Q: What does WC give for Ni5Al4Ge (P4/mmm)?
A: The density of states within about 0.2 eV of the Fermi level is 0.396 states/eV per atom.

Q: What does HSE give for La2NiCu (Amm2)?
A: The computed band gap is 0.00 eV.

Q: What does TM give for PtCsO6I (#149)?
A: The electron effective mass is 1.62 m_e.

Task: estimate the r²SCAN result for Ru4TaNb3 (#123).
Answer: elastic constant C33 359.2 GPa, elastic constant C44 64.24 GPa, Poisson's ratio (Hill average) 0.349, longitudinal speed of sound in a polycrystal 5.571 km/s, transverse speed of sound in a polycrystal 2.686 km/s and elastic Debye temperature 357.7 K

Task: estimate the GGA-PBEsol result for In5Ta4Zn (#123) (remark: without LO-TO splitting).
Answer: highest zone-center phonon 181 cm-1

Q: What does r²SCANh give for Zn8SeS3Te4 (#5)?
A: The computed smallest direct gap is 2.507 eV.

Task: estimate the GGA-PBEsol result for FeLa2Ba (#166) (remark: without LO-TO splitting).
Answer: highest zone-center phonon 124 cm-1

Q: What does HSE12s give for NiTa2ZrSi4 (#25) (at 3 GPa) (remark: doubtful)?
A: The density of states within about 0.2 eV of the Fermi level is 0.318 states/eV per atom.

Q: What does QSGW give for PbCaTe2 (#123)?
A: The computed smallest direct gap is 1.605 eV.

Q: What does DFT-LDA give for PbSi5CGe5 (#156)?
A: The density of states within about 0.4 eV of the Fermi level is 0.170 states/eV per atom.

Task: estimate the DFT-LDA result for Al6Fe5Mn (#123) (+3.38% [110]/[001] shear strain).
Answer: density of states within about 0.4 eV of the Fermi level 1.179 states/eV per atom, spin polarisation near the Fermi level -46.14 % and largest spin moment on one atom 1.990 μB

Task: estimate the AK13 result for BiScPb2O6 (#225).
Answer: electron effective mass 0.49 m_e

Task: estimate the HSE result for Ag10TiHf (#139) (under uniaxial strain of -0.5% in the [001] direction).
Answer: computed band gap 0.00 eV

Q: What does BEEF-vdW give for Cd2Co2AuRhTa2 (#115)?
A: The magnetic moment is 0.15 μB/atom.

Q: What does HSE give for CuPtWNb (#25)?
A: The computed band gap is 0.00 eV.

Task: estimate the r²SCAN result for In5AlP4Sb2 (Cm) (+0.5% uniaxial strain along [010]).
Answer: computed smallest direct gap 0.166 eV

Task: estimate the GGA-PBEsol result for GaMnRh2 (#225) (cell parameters taken from Co2MnGa).
Answer: magnetic moment 1.00 μB/atom

Q: What does GGA-PBEsol give for Al2LiAgTe4 (#82)?
A: The density is 4.757 g/cm³, the mean distance to the nearest neighbour is 2.655 Å, the lattice constant a is 6.299 Å, the lattice constant c is 11.95 Å and the mean distance from the Li site to its 4 nearest neighbours is 2.718 Å.

Q: What does evGW0@r²SCAN give for orpiment (arsenic trisulfide) (uniaxial strain ∥ [001]: -3.6%, transverse dimensions constant)?
A: The computed smallest direct gap is 3.056 eV.
As measured, unstrained As2S3 (phase not stated) has a smallest direct gap of 2.9 eV (single crystal, optical absorption and reflectivity).

Q: What does HSE give for Zr3AlN (Cmcm) (+3% uniaxial strain along [001])?
A: The density of states within about 0.2 eV of the Fermi level is 0.371 states/eV per atom, the energy relative to the unstrained cell is 10.23 meV/atom and the uniaxial stress, positive in tension is 6.113 GPa.

Task: estimate the mTASK result for Zn3Be2S5 (#160).
Answer: computed band gap 4.47 eV

Q: What does N12-SX give for FeSi-type ruthenium monosilicide (under uniaxial strain of +2.4% in the [110] direction)?
A: The computed smallest direct gap is 0.898 eV.
In the lab, unstrained RuSi (P213) shows a band gap of 0.31 eV (activated resistivity).

Task: estimate the MACE-MPA-0 (machine-learned potential) result for Cr2VTiN4 (#6).
Answer: volume 8.7 Å³/atom

Task: estimate the SG4 result for AlZnCuSe3 (#8).
Answer: formation energy -0.57 eV/atom